According to DFT (LDA), Ag2AlGaTe4 (space group I-4) has a hole eff. mass (directional harmonic avg.) of 0.159 m0.
According to MACE-MPA-0 (machine-learned potential), MgHfSi (space group P63/mmc) has a C44 of 93.31 GPa, a Poisson's ratio νH in the Hill approximation of 0.262, a vL (polycrystal) of 5.123 km s⁻¹, an isotropic aggregate VS of 2.910 km s⁻¹ and an elastic Debye temperature θD of 370.6 K.
At the MACE-MPA-0 (machine-learned potential) level, Heusler Ni2FeSi shows a C11 of 151.1 GPa, a C12 of 187.4 GPa and a C44 of 91.16 GPa.
At the PET-OMat-S (machine-learned potential) level, PtNi (space group P4/nmm) shows a ΔHf of 0.0 eV/atom. When PtNi (P4/mmm) is measured, the formation enthalpy is -19 kJ/mol (298 K, calorimetry).
At the PET-OMAD-S (machine-learned potential) level, BaNaAl8 (space group Cmmm) shows a bulk elastic modulus of 48 GPa.
According to DFT-r2SCAN, Ba3V2O7 (space group I4/mmm) has a max. atomic spin moment ms of 0.940 μB.
At the DFT-PBEsol level, InBGaAl2N5 (space group R3m) (remark: without LO-TO splitting) shows a highest phonon wavenumber at q = 0 (without LO–TO splitting) of 1111 cm^-1.
At the revPBE level, Pt2CoNi (space group I-4m2) (in the Fe2CoNi lattice) shows a DOS near EF (about ±0.2 eV) of 1.321 states/eV per atom, an average band velocity magnitude at EF of 2.856 10⁵ m/s, a spin polarization near EF of -5.16 % and a max. atomic spin moment ms of 1.329 μB.
At the DFT (LDA) level, 2H-tungsten diselenide (-3.6% (0001) biaxial strain) shows an elastic strain energy of 43.52 meV atom⁻¹ and a direction-averaged in-plane stress σip (positive for tension) of -10.26 GPa.
At the DFT-r2SCAN level, PbSi4C5 (space group R3m) (-1.2% biaxial strain in the (0001) plane) shows a hole eff. mass (directional harmonic avg.) of 0.590 m0.
At the GFN1-xTB (tight binding) level, 2H-aluminum phosphide (uniaxial strain ∥ [1-100]: -1%) shows a volume of 21 A^3/atom.
According to LDA (VWN), Re3Ga (space group Cmcm) has a DOS near EF (about ±0.2 eV) of 0.562 states/eV per atom.
At the PET-OMat-S+D3(BJ) (machine-learned potential) level, a 2D form of BiSbSe2Te (ε_biax = +0.75% in plane) shows an elastic strain energy of 0.676 meV atom⁻¹ and a mean in-plane stress (σxx + σyy)/2 (negative in compression) of 0.482 N/m.
According to PBE+D3(BJ), Zn3As2S2Cl8 (space group C2/m) has a computed band-gap energy of 2.4 eV.
At the vdW-DF level, TaTiW2 (space group Pmmm) shows a DOS near EF (about ±0.2 eV) of 1.308 states/eV per atom and an average band velocity magnitude at EF of 4.256 10⁵ m/s.
According to DFT-PBEsol, Ca2AgSn (space group Amm2) (uniaxial strain ∥ [001]: -1.6%) has a DOS near EF (about ±0.2 eV) of 0.529 states/eV per atom and a uniaxial stress (+ tensile, − compressive) of -0.844 GPa.
According to DFT-PBE, MoRu3 (space group P-6m2) (+3% uniaxial strain along [11-20], other dimensions held) has a DOS near EF (about ±0.2 eV) of 1.005 states/eV per atom, an average band velocity magnitude at EF of 4.484 10⁵ m/s and a uniaxial stress (+ tensile, − compressive) of 12.42 GPa.
According to DFT-PBEsol, ZrTaC2 (space group R-3m) (uniaxial strain ∥ [0001]: +2%) has a computed band-gap energy of 0.0 eV.
According to DFT-r2SCAN, B2 ruthenium monosilicide has a GH of 116.5 GPa, an isotropic Young's modulus in the Voigt–Reuss–Hill (VRH) scheme of 307.5 GPa, a C11 of 549.2 GPa, a C12 of 153.5 GPa, a C44 of 80.45 GPa and a Poisson's ratio νH in the Hill approximation of 0.320.
At the MACE-MPA-0 (machine-learned potential) level, La2YAlO6 (space group P3m1) shows a ΔHf of -3.2 eV/atom.
According to rSCAN, GaB2N3 (space group Imm2) (remark: doubtful) has a hole eff. mass (directional harmonic avg.) of 0.692 m0.
According to DFT-PBEsol, ZrS (zirconium monosulfide) (space group P4/nmm) (+2% biaxial (100) strain at constant perpendicular cell length) has a DOS near EF (about ±0.2 eV) of 0.612 states/eV per atom, an average band velocity magnitude at EF of 5.512 10⁵ m/s, an elastic strain energy of 11.76 meV atom⁻¹ and a direction-averaged in-plane stress σip (positive for tension) of 5.066 GPa.
At the DFT-PBEsol level, Al3As2Sb (space group P3m1) (remark: without LO-TO splitting) shows a highest phonon wavenumber at q = 0 (without LO–TO splitting) of 367 cm^-1.
According to DFT-PBE, Al6P4AsSb (space group Cm) has a crystallographic density Dx of 2.942 g/cc, a ⟨dNN⟩ of 2.413 Å, a lattice parameter a of 20.79 Å, a b-axis lattice constant of 4.003 Å, a unit-cell parameter c of 6.938 Å and a β (conventional cell) of 109.4 deg.